MgBe2As2 (P-3m1) was studied in HSE06 hybrid DFT (remark: without LO-TO splitting), where its highest zone-center phonon frequency equals 485 cm-1.
Within r²SCAN+rVV10, Sn2CsBr5 (Ima2) (remark: without LO-TO splitting) is found to have a highest zone-center phonon frequency of 180 cm-1.
AlBeNaN2 (P2/m) was studied in r2SCAN meta-GGA (remark: without LO-TO splitting), where its highest zone-center phonon frequency equals 849 cm-1.
Within r²SCAN+D4, YSeBr (Pmmn) (remark: without LO-TO splitting) is found to have a highest zone-center phonon frequency of 214 cm-1.
Within HSE06 hybrid DFT, TiLi2TeO6 (Pnn2) (remark: without LO-TO splitting) is found to have a highest zone-center phonon frequency of 831 cm-1.
Within r²SCAN+rVV10, CsI3Cl2 (Amm2) (remark: without LO-TO splitting) is found to have a highest zone-center phonon frequency of 253 cm-1.
Sn4CdCs2 (Imm2) was studied in r²SCAN+rVV10 (remark: without LO-TO splitting), where its highest zone-center phonon frequency equals 185 cm-1.
Within r²SCAN+rVV10, RbB2F7 (P-42_1m) (remark: without LO-TO splitting) is found to have a highest zone-center phonon frequency of 1263 cm-1.
HgC2N2 (I-42d) was studied in r²SCAN+rVV10 (remark: without LO-TO splitting), where its highest zone-center phonon frequency equals 2259 cm-1. As measured, it has a highest zone-centre phonon of 2194 cm⁻¹ (infrared spectroscopy).
Within r²SCAN+rVV10, PbICl3 (C2/m) (remark: without LO-TO splitting) is found to have a highest zone-center phonon frequency of 278 cm-1.
Within HSE06 hybrid DFT, double perovskite BiKCs2F6 (remark: without LO-TO splitting) is found to have a highest zone-center phonon frequency of 459 cm-1.
Within r2SCAN meta-GGA, Zr6Rb12AsF33 (P1) (remark: without LO-TO splitting) is found to have a highest zone-center phonon frequency of 582 cm-1.